compound, symmetry, system, method, remark, calculated band gap [eV], experiment
Cs2RbBr3F6, C2/m, -, r2SCANh, -, 4.57, -
hafnium ditelluride, P63mc, +2% biaxial strain in the (0001) plane, LAK, -, 0.17, -
CuAu-type copper indium sulfide, -, "+1% biaxial strain in the (001) plane, other dimensions held", LDA, doubtful: the gap is so narrow that the bands may be crossed or inverted, 0.11, unstrained CuInS2 (phase not stated): band gap = 1.45 eV (photocathode material)
CaGeF6, Fm-3m, -, GLLB-SC, -, 11.16, -
ordered ZnSn0.5Si0.5Sb0.5P1.5, P1, -, HSE, -, 1.50, -
cubic boron arsenide, -, -, HSE, -, 1.83, "band gap = 1.83 eV (zincblende, single crystal, UV-Vis transmission)"
CoRh2Pt, I-4m2, on the lattice of RuRh2Pt, WC, -, 0.00, -
Ag2SnSTe2, Cmc21, -, HISS, -, 1.04, -
MgZn2In2Se6, P1, -1% biaxial strain in the (100) plane, HSE, -, 1.93, -
NaAuPbSe2, P2/c, -, HSE, -, 1.43, -
zinc tin phosphide, P-4m2, -1% biaxial strain in the (001) plane, HSE, -, 1.36, "ZnSnP2 (chalcopyrite, I-42d): band gap = 1.45 eV (300 K, direct, undoped)"
Sr3Ca3SiS8, R-3m, -, TASK, -, 2.50, -
KIrS2, R3m, -1.5% uniaxial strain along [0001], GW (G0W0@HSE06), -, 2.50, -
Pb6S2TeSe3, Amm2, -, DD-r2SCANH+SOC, "doubtful: the k-points may have missed a band edge, or a crossing of bands", 0.23, -
Si3C2Ge, I-4m2, -1.5% biaxial strain in the (100) plane, HSE, -, 0.00, -
ordered Si0.5Ge2.5N4, Cc, -, HSE12, -, 4.90, -
Ga5AgS8, F-43m, -, optB86b-vdW, doubtful: the gap is so narrow that the bands may be crossed or inverted, 0.08, -
TaRu5Si4, P4/mmm, +0.75% biaxial strain in the (110) plane, r2SCAN+SOC, -, 0.00, -
TiPSe, Immm, on the lattice of ZrPSe, optPBE-vdW, -, 0.00, -
Li2MgSiSe4, I-4, -, r2SCAN50, -, 6.30, -
BaAlZn2Ga2, P-3m1, -, HSE, -, 0.00, -
Sr2Hf3S8, C2/m, at 4 GPa, HSE, -, 2.48, -
Ga3Al2N4As, R3m, -, HSE, -, 0.00, -
half-Heusler HfPtGe, F-43m, +1.6% biaxial strain in the (111) plane, B3PW91, -, 1.89, -